Simulation summary

1. Li8SnO6 (space group Cm, #8): HSE06 V/N 9.9 Å^3/atom; vs lab value: Li8SnO6 (R-3): volume = 8.77 Å³/atom (diffraction)
2. YZr2H3 (space group P4/nmm, #129): r2SCAN (remark: the magnetic order is undecided) net spin moment 0.00 μB/atom
3. ThIrTe (space group Imm2, #44): r2SCAN mass per unit volume 12.96 g/cm3, cohesion energy 6.07 eV atom⁻¹, D(EF) 0.305 per eV per atom
4. A15 Mo3Si (space group Pm-3n, #223): PBEsol with the coupling to phonons γ 5.87 mJ/(mol K²)